YbV4O8 (P21/c): theory against experiment

### Volume
| source | value | notes |
|---|---|---|
| r2SCAN+U | 10.82 Å³/atom | calculated |
| r²SCAN | 10.67 Å³/atom | calculated |
| expt. | 10.66 Å³/atom | 200 K, diffraction |
| expt. | 10.64 Å³/atom | 150 K, diffraction |
| expt. | 10.67 Å³/atom | 250 K, diffraction |